Computed values

Sr3PbS4 (R-3m) was studied in DFT-HSE06, where its calculated bandgap equals 2.90 eV.
Within DFT-HSE06, ScHfO3(OH) (No. 14) is found to have a calculated bandgap of 5.57 eV.
Cd2ZnSe3 (No. 36) was studied in DFT-HSE06, where its calculated bandgap equals 1.75 eV. When Cd2ZnSe3 (alloy, P63mc) is measured, the band gap is 1.99 eV (295 K, photoluminescence).
HfNbO3N (No. 2) was studied in DFT-HSE06, where its calculated bandgap equals 3.23 eV.
Within DFT-HSE06, MgB2C2 (No. 58) is found to have a calculated bandgap of 2.25 eV.
CsSc9Ir8Pt4Al5Te2 (No. 47) was studied in DFT-r2SCAN, where its calculated bandgap equals 0.00 eV.
Within DFT-HSE06, LiGdHg30Se8S24 (Cm) is found to have a calculated bandgap of 0.60 eV.
SrAs2O6 (No. 162) was studied in DD-r2SCANH with spin-orbit coupling, where its calculated bandgap equals 7.27 eV.
Ga2Se5 (C2/m) was studied in DFT-HSE06, where its calculated bandgap equals 1.74 eV.
Within DFT-r2SCAN, ScCu14Al (P4/mmm) is found to have a calculated bandgap of 0.00 eV.
Cu21Mn3Si3O12(PO4)5 (No. 143) was studied in DFT-HSE06, where its calculated bandgap equals 1.92 eV.
Within DFT-HSE06, Ca4Ni3O10 (No. 14) is found to have a calculated bandgap of 2.28 eV.
RbAuSe (No. 63) was studied in r2SCAN+rVV10, where its calculated bandgap equals 2.10 eV.
ordered SrMg0.5Zn0.5SbF (No. 115) was studied in DFT-HSE06, where its calculated bandgap equals 1.63 eV.
Within DFT-HSE06, Cu7HfGeMo3O20 (No. 1) is found to have a calculated bandgap of 2.77 eV.
Within DFT-HSE06, Li2AlHO2 (P-3m1) is found to have a calculated bandgap of 6.28 eV.
Rb2CdSnS4 (No. 15) was studied in DFT-HSE06, where its calculated bandgap equals 2.56 eV.
Within DFT-HSE06, BiOF (bismuth oxyfluoride) (No. 57) is found to have a calculated bandgap of 4.46 eV. In experiments on BiOF (P4/nmm), the band gap is 3.6 eV (direct).
Within DFT-HSE06, AgPt2Se4 (P2/m) is found to have a calculated bandgap of 0.68 eV.
Within DFT-r2SCAN, Ge2Ta2O9 (No. 15) is found to have a calculated bandgap of 3.17 eV.
BaVO2(AsO4) (No. 14) was studied in DD-r2SCANH with spin-orbit coupling, where its calculated bandgap equals 5.55 eV.
Y7IrO12 (R-3) was studied in DFT-HSE06, where its calculated bandgap equals 4.04 eV.
Within DFT-HSE06, Na2Li9MgGeV11O36 (No. 1) is found to have a calculated bandgap of 4.30 eV.
Within DFT-HSE06, Y9RhTe8 (No. 148) is found to have a calculated bandgap of 0.00 eV.
GeSiO4 (C2/c) was studied in DFT-HSE06, where its calculated bandgap equals 6.18 eV.
Within r2SCAN+rVV10, CsAgZrTe2S (No. 62) is found to have a calculated bandgap of 0.30 eV.
Ag2MgHfO4 (No. 15) was studied in DFT-HSE06, where its calculated bandgap equals 3.26 eV.
Within DFT-HSE06, HfO2 (hafnium oxide) (No. 61) is found to have a calculated bandgap of 6.04 eV. In the lab, HfO2 (phase not stated) shows a band gap of 5.8 eV (approximate value).
Within DFT-r2SCAN, NaSrHO (P4/nmm) is found to have a calculated bandgap of 4.02 eV.
Li16Zn8Al16Se39 (P1) was studied in DFT-HSE06, where its calculated bandgap equals 3.14 eV.
ordered Mg0.5Zn0.5BeTe2 (No. 10) was studied in DFT-r2SCAN, where its calculated bandgap equals 1.31 eV.
Within DFT-HSE06, antifluorite Mg2Sn (Fm-3m) (remark: without spin-orbit coupling) is found to have a calculated bandgap of 0.20 eV. Experimentally, it has a band gap of 0.33 eV (antifluorite, 0 K).